First-principles data

NbScSr2O6 (space group P4/mmm, no. 123)
functional: PBEsol
remark: doubtful
mh* (harmonic average over directions): 1.458 mₑ

TaNbN2 (space group Cm), -1.2% uniaxial strain along [001]
functional: LDA
unit-cell edge length a: 10.33 Å
lattice parameter b: 5.764 Å
lattice parameter c: 5.103 Å
ρ_calc: 11.38 g cm⁻³
average nearest-neighbor distance ⟨dNN⟩: 2.064 Å
shortest Nb–X distance (X in the first shell): 2.024 Å

Al4TeSe2S (space group P3m1), +1.6% uniaxial strain along [1-100], other dimensions held
functional: HSE06@PBE
theoretical min. direct gap: 1.878 eV

orthorhombic ZnGeN2, +1.5% uniaxial deformation along [010]
functional: PBE
distance from zinc to the furthest atom in its first coordination sphere: 2.085 Å
average lateral strain: -0.371 %

HfPtSe4 (space group P-3m1), -2.25% biaxial strain in the (0001) plane
functional: rev-vdW-DF2
unit-cell edge length a: 3.652 Å
lattice parameter c: 11.76 Å
ρ_calc: 8.427 g cm⁻³
average nearest-neighbor distance ⟨dNN⟩: 2.585 Å
shortest Pt–X distance (X in the first shell): 2.511 Å
distance from platinum to the furthest atom in its first coordination sphere: 2.511 Å

ordered MoTe0.75S1.25 (space group Cm, no. 8), (100) plane strained biaxially by -0.5%
functional: GLLB-SC
me*: 0.58 mₑ

W3MoB8 (space group P3m1)
functional: PBE
formation energy from the elements: -0.36 eV/atom

BiSb3Se6 (space group R3m, no. 160)
functional: PBE+D3(BJ)
ρ_calc: 6.531 g cm⁻³
average nearest-neighbor distance ⟨dNN⟩: 2.850 Å
unit-cell edge length a: 4.054 Å
lattice parameter c: 56.17 Å
average Se-site bond length (first coordination sphere): 2.909 Å

NbScO4 (space group P-4m2, no. 115)
functional: SevenNet-0 (machine-learned potential)
formation energy from the elements: -2.90 eV/atom

pyrochlore Y2Hf2O7 (space group Fd-3m), at 16 GPa
functional: PBEsol
remark: without LO-TO splitting
highest phonon wavenumber at q = 0 (without LO–TO splitting): 861 cm^-1

AuLuGe (space group P63mc, no. 186)
functional: PBEsol+D3(BJ)
remark: doubtful
average DOS within approximately ±0.2 eV of the Fermi level: 0.151 states/eV per atom

SnFe2PbO6 (space group Fm-3m, no. 225)
functional: PET-OMat-S (machine-learned potential)
V/N: 12.0 A^3/atom

Pt2Cu3Al5 (space group P4/mmm)
functional: LDA
remark: doubtful
average DOS within approximately ±0.2 eV of the Fermi level: 0.298 states/eV per atom

ordered W0.25Mo0.75Te2 (space group Pmm2, no. 25)
functional: rev-vdW-DF2
V/N: 25.4 A^3/atom

Hg2CoF6 (space group Pnnm)
functional: PBE+U
formation energy from the elements: -1.90 eV/atom

Fe6SnGe2Si3 (space group P3m1), +2.4% uniaxial strain along [0001]
functional: PBEsol
remark: doubtful
elastic strain energy: 4.412 meV/atom

hexagonal LiO (space group P63/mmc), +0.8% uniaxial strain along [11-20]
functional: PBE
lowest q = 0 optical phonon frequency ν_opt (minus sign if imaginary): 126.5 cm^-1
average high-frequency dielectric constant: 3.158
direction-averaged n(0): 1.777

As3N5 (space group Imm2), +1.2% biaxial strain in the (100) plane
functional: PBEsol+D3(BJ)
mh* (harmonic average over directions): 1.340 mₑ

SnSi2 (space group I-4m2, no. 119)
functional: PBE
theoretical min. direct gap: 0.340 eV

D022 Pd3V (space group I4/mmm, no. 139), +2.4% biaxial strain in (001), no Poisson relaxation
functional: revPBE
net magnetic moment μ: 0.24 μB/atom

NbKO3 (space group Amm2, no. 38), shear strain of +0.75% between the [100] and [010] directions
functional: PBEsol
lowest q = 0 optical phonon frequency ν_opt (minus sign if imaginary): -46.61 cm^-1
average high-frequency dielectric constant: 5.580
direction-averaged n(0): 2.362
experimental value: unstrained NbKO3 (Amm2): electronic permittivity 4.69, refractive index 2.3

Sn2HfSiO8 (space group R3m), on the lattice of Sn2GeSiO8
functional: HSE06@PBE
theoretical min. direct gap: 5.014 eV

NiCo8Fe (space group P3m1, no. 156)
functional: PET-OMat-S (machine-learned potential)
arithmetic mean of the Voigt and Reuss shear moduli: 86.90 GPa
VRH-averaged elastic modulus E: 215.1 GPa
elastic modulus C11: 276.2 GPa
elastic modulus C12: 104.0 GPa
elastic modulus C13: 49.96 GPa
elastic modulus C33: 272.4 GPa

Ca2CuO2Br2, sheet, +1.6% biaxial strain in its plane
functional: r²SCAN
remark: without LO-TO splitting
highest phonon wavenumber at q = 0 (without LO–TO splitting): 569 cm^-1

GeS (space group Pnma, no. 62), keeping the GeSe lattice
functional: rVV10
theoretical min. direct gap: 1.510 eV
experimental value: GeS (layered orthorhombic, Pnma): smallest direct gap 1.66 eV (nanostructure, 300 K, photoluminescence)

TiCoCuNi (space group P4mm), on the lattice of TiCoCuAl
functional: r2SCAN+rVV10
remark: doubtful
avg. Fermi velocity vF: 3.395 10⁵ m/s

YGa3In2N6 (space group P3m1, no. 156), (0001) plane strained biaxially by +1.5%
functional: PBEsol
theoretical min. direct gap: 0.534 eV

Ge2Sb2Se2Te3 (space group Cm), +0.75% biaxial strain in the (100) plane
functional: r²SCAN
elastic strain energy: 2.548 meV/atom
half-trace of the in-plane stress tensor (compression negative): 0.948 GPa

AlTlH4 (space group I4/mcm, no. 140), +4.5% biaxial strain in (001), no Poisson relaxation
functional: PW91
theoretical min. direct gap: 0.286 eV

PdNi (space group R-3m, no. 166), keeping the NiFe lattice
functional: LDA (VWN)
net magnetic moment μ: 0.43 μB/atom

ZnIn2O4 (space group Pnma), at 3 GPa
functional: HSE06@PBE
theoretical min. direct gap: 2.189 eV

bct Sn (space group I4/mmm, no. 139)
functional: LDA
remark: doubtful: the k-mesh, or the interpolation on it, may be too coarse
compression modulus: 47 GPa
experimental value: bulk modulus 56.65 GPa (body-centered tetragonal, high-pressure phase, extrapolated to zero pressure, diamond anvil XRD)